r-BN in R3m, +2% biaxial strain in the (0001) plane, other dimensions held | rev-vdW-DF2 (remark: without LO-TO splitting) | highest optical phonon frequency at Γ: 1236 cm^-1 [measured: unstrained BN (rhombohedral, ABC stacking, R3m): highest zone-centre phonon = 1366 cm⁻¹ (powder, Raman spectroscopy)]